Simulation summary

We ran TASK on InGa3Al4P8 (R3m) and found that its electron effective mass m* is 0.38 m_0. We ran GGA-PBEsol on InPdAu (C2/m, #12) and found that its bulk elastic modulus is 144 GPa. When CoTa4Si (I422, #97) (uniaxial strain ε = -0.8% along [110]) is calculated with GGA-PBEsol, the volume is 15.4 Å³/atom. When CaYAu2Ge2 (P-3m1) is calculated with HSEsol, the bulk elastic modulus is 78 GPa. We ran r2SCANh on IrCuS2 (P21/m, #11) (remark: doubtful) and found that its volume is 18.3 Å³/atom. We ran BEEF-vdW on ZnIn3PTeSe3 (P1) and found that its hole eff. mass (directional harmonic avg.) is 0.203 m_0 and its mixing energy relative to ZnIn3PTe4 and ZnIn3PSe4 in the P1 structure is 4.189 meV per atom. When AlAgMgTe3 (Cm, #8) is calculated with HSE, the ρ is 4.705 g/cm3, the average nearest-neighbor distance is 2.668 angstrom, the a is 14.86 angstrom, the b lattice parameter is 4.427 angstrom, the length of lattice vector c is 6.453 angstrom and the angle β between the conventional lattice vectors a and c is 115.7 degrees. When PtTiS3Se (P3m1, #156) is calculated with r2SCAN+D3(BJ) (remark: without LO-TO splitting), the highest phonon wavenumber at q = 0 (without LO–TO splitting) is 381 cm-1. When ZnSc3C (P63/m, #176) is calculated with r²SCAN, the ρ is 3.833 g/cm3, the average nearest-neighbor distance is 2.347 angstrom, the a is 6.282 angstrom, the length of lattice vector c is 5.381 angstrom and the mean distance between the carbon site and the 6 closest atoms is 2.222 angstrom. We ran r²SCAN on Pb7Y4Ge (Cm, #8) (remark: doubtful) and found that its density of states within about 0.4 eV of the Fermi energy is 0.517 states/eV per atom. We ran WC on MgHf3C4 (Pm-3m) and found that its density of states within about 0.2 eV of the Fermi energy is 0.600 states/eV per atom. When Ta2ZrC (Cmmm, #65) (+1% (001) biaxial strain) is calculated with HSE, the volume is 16.5 Å³/atom. When Zn2HgMg2Se5 (R3m, #160) is calculated with HSE, the ΔEf is -0.96 eV atom⁻¹. We ran r²SCAN on LaNa2KI6 (R3, #146) (+0.5% (0001) biaxial strain) and found that its total energy per atom referenced to zero strain is 0.124 meV per atom and its avg. in-plane stress (+ = tension) is 0.091 GPa. We ran r²SCAN on BiY3O2S4 (Cm, #8) and found that its hole eff. mass (directional harmonic avg.) is 1.512 m_0 and its highest phonon frequency at q = 0 for the cell used in the calculation is 530.9 cm-1. We ran CHGNet 0.3.0 (machine-learned potential) on geikielite (TiMgO3) (R-3, #148) and found that its volume is 10.5 Å³/atom. When it is measured, the volume is 10.25 Å³/atom (diffraction). When K2NiF4-type Rb2MgF4 (I4/mmm) is calculated with r²SCAN (remark: without LO-TO splitting), the highest phonon wavenumber at q = 0 (without LO–TO splitting) is 432 cm-1. When AgBSeS (Cc) is calculated with HSE (remark: doubtful: it relaxed to a cell whose proportions differ from the given one's by over 8%), the volume is 23.4 Å³/atom. We ran GGA-PBEsol on Hg2Cd2Mg2TeS5 (C2, #5) and found that its minimum optical phonon frequency ω_min at the Γ point (imaginary modes negative) is 20.86 cm-1. We ran r2SCAN+rVV10 on SnMnSr (P4/nmm, #129) (lattice parameters set to BaMnSn values) and found that its calculated E_gap is 0.18 eV. We ran r2SCAN+D4 on TlLi2SbO4 (I-42m, #121) (lattice parameters set to Li2TlAsO4 values) and found that its static k value is 13.8. When Y3CuAl5 (P-62m) is calculated with HISS+SOC, the calculated E_gap is 0.00 eV. When ZnSr4S5 (I4/mmm, #139) is calculated with GGA-PBEsol, the minimum optical phonon frequency ω_min at the Γ point (imaginary modes negative) is -165.8 cm-1, the ε∞ (isotropic average) is 5.879, the directionally averaged long-wavelength refractive index is 2.425 and the optical birefringence (extraordinary minus ordinary) is -0.034. We ran HSE on La4Cu4O4SSe3 (P4mm) and found that its calculated E_gap is 2.72 eV. We ran QSGW on InSrBaAsO6 (F-43m, #216) and found that its calculated E_gap is 3.20 eV. When CoSi (Pnma, #62) (+1.2% (001) biaxial strain) is calculated with HSE, the density of states within about 0.2 eV of the Fermi energy is 0.218 states/eV per atom, the total energy per atom referenced to zero strain is 3.973 meV per atom and the avg. in-plane stress (+ = tension) is 4.647 GPa. We ran SevenNet-0 (machine-learned potential) on Au8MnCu3 (C2/m) and found that its bulk elastic modulus is 132 GPa. We ran GGA-PBEsol on ZnAg2Au (P4/mmm, #123) (lattice parameters set to AuCu2Zn values) and found that its phonon-limited basal-plane resistivity at 300 K is 3.029 uOhm cm, its phonon resistivity ρph parallel to c at T = 300 K is 3.894 uOhm cm, its EPC constant λ is 0.189 and its electron mean free path at 300 K is 27.11 nm. We ran DD-r2SCANH on Ca2ZnTe3 (P-3m1) and found that its calculated E_gap is 1.78 eV. When SnNi2Co2Y (Cmmm, #65) is calculated with GGA-PBEsol, the magnetic moment per atom is 0.30 Bohr magnetons per atom. When HfSnSi2O8 (C2/m, #12) is calculated with r2SCAN+rVV10, the hole eff. mass (directional harmonic avg.) is 1.529 m_0. We ran PET-OMat-S (machine-learned potential) on Al3ZnFeMn (I4/mmm, #139) (lattice parameters set to MnFeAgAl3 values) and found that its minimum optical phonon frequency ω_min at the Γ point (imaginary modes negative) is 69.21 cm-1.